AgCu3In5 (#119), sheared by +4.5% between the [001] and [100] axes by BLYP -> theoretical band gap 0.0 eV
BrCl2Rb3 (#164) by PBEsol+D3 -> theoretical band gap 4.5 eV
lanthanum bismuthide (LaBi) (#123), 6 GPa by PBEsol -> theoretical band gap 0.0 eV; vs experiment: LaBi (NaCl type, Fm-3m) at ambient pressure: band gap 0 eV (a metal, no gap)
CoGeZr (#62) by PBEsol -> theoretical band gap 0.0 eV
GaHg3Sr (#107) by r²SCAN+D3(BJ) -> theoretical band gap 0.0 eV
OsP (#62) by optB88-vdW -> theoretical band gap 0.0 eV
CoIn3 (#136), (100) biaxial strain, ε∥ = +1.6%, ε⊥ = 0 by r2SCAN -> theoretical band gap 0.0 eV
dicalcium aluminate (Ca2Al2O5) (#71), at the lattice parameters of Sr2Al2O5 by GW (G0W0@PBEsol) -> theoretical band gap 4.2 eV
CuO2Sr (#63), uniaxial strain ∥ [010]: -2% by HISS (remark: doubtful) -> theoretical band gap 1.5 eV; vs experiment: unstrained CuO2Sr (Cmcm): band gap 1.42 eV (single crystal, 300 K, polarized absorption)
InS2Sb3Te4 (#6), biaxial ε∥ = +2%, (001) plane by GW (G0W0@HSE06) -> theoretical band gap 0.5 eV
TiNb4 (Fmmm) by PBEsol -> theoretical band gap 0.0 eV
double perovskite Ba2CdO6Re by PBEsol+SOC -> theoretical band gap 0.0 eV
Ba2Tl2O5 (Ima2) by SCAN -> theoretical band gap 0.0 eV
CoFe3Ni7Pt (#25) by r2SCAN -> theoretical band gap 0.0 eV
Cl2FLa (#160) by DD-PBE0 -> theoretical band gap 7.2 eV
cesium hexafluorotantalate (CsTaF6) (#148), at the lattice parameters of TlTaF6 by DD-r²SCANH -> theoretical band gap 12.6 eV
ordered In0.5Ga0.5Se (#227) by r²SCAN-L -> theoretical band gap 0.0 eV
LiPd3Sr3 (#63) by HSE06 -> theoretical band gap 0.0 eV
In2Se4Sn (#166), R-3m chemical order, 20% hetero-pairs by rev-vdW-DF2 -> theoretical band gap 0.0 eV
silver arsenate (Ag3AsO4) (#161), uniaxial strain ∥ [11-20]: +1% by CAM-B3LYP -> theoretical band gap 4.5 eV; vs experiment: unstrained Ag3AsO4 (P-43n): band gap 1.6 eV (powder)
AlInLiSc (#47) by r2SCAN -> theoretical band gap 0.0 eV
GeO4Ti (#82) by SCAN0 -> theoretical band gap 7.3 eV
MgB2GeO6 (R-3) by HSE06 -> theoretical band gap 6.7 eV
Ac2BiK2Li4Sb3 (#8) by HSE06 -> theoretical band gap 1.1 eV